Compound; Symmetry; Functional; Remark; Result; experiment
RbVCl3; P63/mmc; PBEsol; not the ground state; V/N 24.2 Å³/atom; volume 25.77 Å³/atom (diffraction)
ZnAg2SiS2Se2; Fmm2, no. 42; PBEsol; doubtful; static dielectric constant κ 10.7; -